DFT (LDA) predicts that ordered Mg0.8Zn0.2O (R-3m) has a volume per atom of 9.3 Å^3/atom.
DFT (r2SCAN) gives TiTaNiAu (P4mm) a volume per atom of 15.4 Å^3/atom.
DFT (r2SCAN) gives the sodium lithium oxide NaLi2O3 (R32) a volume per atom of 10.1 Å^3/atom.
PET-OMAD-S (machine-learned potential) predicts that the thallium copper sulfide TlCu4S3 (P4/mmm) has a volume per atom of 16.7 Å^3/atom.
hybrid DFT (HSE06) gives double perovskite Ba2ScSbO6 a volume per atom of 13.8 Å^3/atom.
DFT (PBEsol) predicts that Mg3 Se5 Te1 Zn3 (P3m1) has a volume per atom of 25.2 Å^3/atom.
DFT (PBEsol) gives the Cu-Ni-Al compound CuNi4Al5 (P4/mmm) a volume per atom of 11.9 Å^3/atom.
MACE-MPA-0 (machine-learned potential) predicts that the Ta-Nb-Ru-Pt compound TaNb2Ru6Pt3 (C2/m) has a volume per atom of 15.2 Å^3/atom.
DFT (r2SCAN) gives the beryllium cadmium tin phosphide BeCdSn2P4 (I-4) a volume per atom of 22.5 Å^3/atom.
DFT (PBEsol) gives ordered Cd0.2Hg0.8S0.8Se0.2 (R3m) a volume per atom of 25.9 Å^3/atom.
DFT (r2SCAN) predicts that ScTa2Al4 (I4/mmm) has a volume per atom of 17.6 Å^3/atom.
PET-OMat-S (machine-learned potential) gives the barium copper selenide BaCu2Se2 (I4_1/amd) a volume per atom of 28.6 Å^3/atom. When BaCu2Se2 (Pnma) is measured, the volume is 21.75 Å³/atom (diffraction).